DFT results

According to PET-OMat-S (machine-learned potential), In$_8$Al$_2$P$_8$BiSb in Pm, #6 has an atomic volume of 27.4 Å3/atom. At the PBEsol level, Tl$_3$GaAlSb$_5$ in Imm2, #44 shows an atomic volume of 33.4 Å3/atom. According to r²SCAN, CaIrO3-type aluminium oxide (at 3 GPa) has an atomic volume of 8.0 Å3/atom. Experiment gives Al2O3 (R-3c) at ambient pressure a volume of 8.47 Å³/atom (diffraction). According to PET-OMat-S (machine-learned potential), D019 MoCo$_3$ in P6$_3$/mmc, #194 has an atomic volume of 11.4 Å3/atom. Experiment gives it a volume of 11.69 Å³/atom (diffraction). At the LAK level, KCuBi$_2$O$_2$Se$_2$ in P-4m2, #115 shows an atomic volume of 21.3 Å3/atom. According to PET-OMat-S (machine-learned potential), Rb$_4$KNaLi$_2$Te$_4$ in I-42m, #121 has an atomic volume of 38.1 Å3/atom. According to PBEsol, Mn2Au3 in I4/mmm (+1% biaxial strain in the (001) plane) has an atomic volume of 16.0 Å3/atom. According to r²SCAN, Cu$_3$AgNb$_4$O$_{12}$ in P1, #1 (at 2.5 GPa) has an atomic volume of 11.2 Å3/atom. According to PET-OMAD-S (machine-learned potential), RbKHgSb in F-43m, #216 has an atomic volume of 32.0 Å3/atom. According to HISS, Zr3Co4Ge2Si2 in Immm has an atomic volume of 14.0 Å3/atom. According to HSE06, Zn3Se2Te in P3m1 has an atomic volume of 25.0 Å3/atom. At the LDA level, SrPb$_2$Te$_3$ in P-3m1, #164 shows an atomic volume of 33.9 Å3/atom.